Task: estimate the PBE+D3(BJ) result for monoclinic W4Se7Te (space group Cm) (+1.6% uniaxial strain along [010], other dimensions held).
Answer: hole mass (harmonic mean over directions) 0.865 m_e, energy relative to the unstrained cell 2.919 meV/atom and uniaxial stress, positive in tension 2.874 GPa

Task: estimate the r²SCAN result for B2 NiAl (space group Pm-3m) (+1.5% shear strain between [110] and [001]).
Answer: density of states within about 0.2 eV of the Fermi level 0.400 states/eV per atom, mean Fermi velocity 7.541 10⁵ m/s, energy relative to the unstrained cell 1.064 meV/atom and shear stress 1.954 GPa

Task: estimate the PBE+D3(BJ) result for rhombohedral LiAgCl2 (space group R-3m) (-1% uniaxial strain along [0001]).
Answer: hole mass (harmonic mean over directions) 0.996 m_e, energy relative to the unstrained cell 0.217 meV/atom and uniaxial stress, positive in tension -0.358 GPa

Q: What does HSE06 give for tetragonal lead(II) titanate (space group P4mm) (+0.8% uniaxial strain along [001])?
A: The calculated band gap is 3.22 eV.

Q: What does r²SCAN give for hexagonal LiCaGa (space group P-6m2) (-1.6% biaxial strain in the (0001) plane)?
A: The strain normal to the (0001) plane is 0.979 %.

Task: estimate the PBE result for trigonal Cd2SeTe (space group P3m1) (+1.5% biaxial strain in the (0001) plane).
Answer: lattice constant a 4.585 Å, lattice constant c 7.310 Å, density 5.382 g/cm³, mean distance to the nearest neighbour 2.739 Å, shortest distance from Cd to its first shell of neighbours 2.684 Å and longest distance from Cd to its first shell of neighbours 2.863 Å

In the lab, unstrained TiO2 (rutile, P42/mnm) shows a smallest direct gap of 3.2 eV.
Task: estimate the r²SCAN result for rutile titanium(IV) oxide (space group P42/mnm) (+1.8% shear strain between [110] and [001]).
Answer: calculated smallest direct gap 2.184 eV

Task: estimate the PBE+U result for LiMn4Ni3O12 (space group R-3).
Answer: largest spin moment on one atom 3.250 μB

Q: What does PBEsol give for rhombohedral CuTaO3 (space group R-3c)?
A: The mean electron effective mass is 0.57 m_e.

Q: What does PBEsol give for orthorhombic Ba2SrTi3O9 (space group Amm2) (+1.2% biaxial strain in the (001) plane)?
A: The calculated smallest direct gap is 2.414 eV.

When unstrained Si3N4 (P63/m) is measured, the volume is 10.39 Å³/atom (200 K, diffraction).
Task: estimate the PBEsol result for willemite-II trisilicon tetranitride (-0.75% uniaxial strain along [111]).
Answer: volume 9.6 Å³/atom

Task: estimate the r²SCAN result for CsBaNiO3 (space group Cmce).
Answer: net magnetic moment 0.00 μB/atom

Task: estimate the PBE result for tetragonal Ga5NSb4 (space group I-4) (remark: doubtful: it includes the strain energy of another functional's geometry).
Answer: formation energy -0.08 eV/atom

Task: estimate the LAK result for cubic Li2AuSn (space group F-43m).
Answer: density of states within about 0.2 eV of the Fermi level 0.248 states/eV per atom and mean Fermi velocity 10.86 10⁵ m/s

Task: estimate the rSCAN result for fluorite-type lanthanum dihydride.
Answer: density of states within about 0.2 eV of the Fermi level 0.303 states/eV per atom and mean Fermi velocity 5.353 10⁵ m/s

Q: What does WC give for hexagonal MgCo2 (space group P63/mmc) (spins ferromagnetic)?
A: The net magnetic moment is 0.69 μB/atom.

Task: estimate the PW91 result for cubic perovskite SrVO3 (+1% biaxial strain in the (111) plane, other dimensions held).
Answer: density of states within about 0.2 eV of the Fermi level 0.328 states/eV per atom and largest spin moment on one atom 0.000 μB

Q: What does r²SCAN give for hexagonal ScAl3C3 (space group P63/mmc) (+1% uniaxial strain along [0001], other dimensions held) (remark: without LO-TO splitting)?
A: The highest zone-center phonon frequency is 806 cm-1.

Q: What does PBEsol give for tetragonal Ag2Cd (space group I4/mmm) (+0.75% biaxial strain in the (001) plane)?
A: The volume is 17.8 Å³/atom.

Task: estimate the rev-vdW-DF2 result for PdSeS (space group Pca21) (+1.5% biaxial strain in the (010) plane).
Answer: volume 20.0 Å³/atom

Q: What does PBE give for monoclinic KNaPt4Se3S3 (space group Cm) (+1.6% biaxial strain in the (001) plane)?
A: The calculated smallest direct gap is 0.925 eV.

Q: What does MACE-MPA-0 (machine-learned potential) give for orthorhombic KLaTi2O6 (space group Amm2) (+1.12% shear strain between [100] and [001])?
A: The energy relative to the unstrained cell is 0.442 meV/atom and the shear stress is 1.015 GPa.

Task: estimate the r²SCAN result for orthorhombic Ca2OF2 (space group Cmmm) (on the lattice of Sr2OF2).
Answer: mean electron effective mass 0.56 m_e

Q: What does PET-MAD-S 1.6 (machine-learned potential) give for tetragonal BaPd2CSe (space group P4mm) (remark: without LO-TO splitting)?
A: The highest zone-center phonon frequency is 370 cm-1.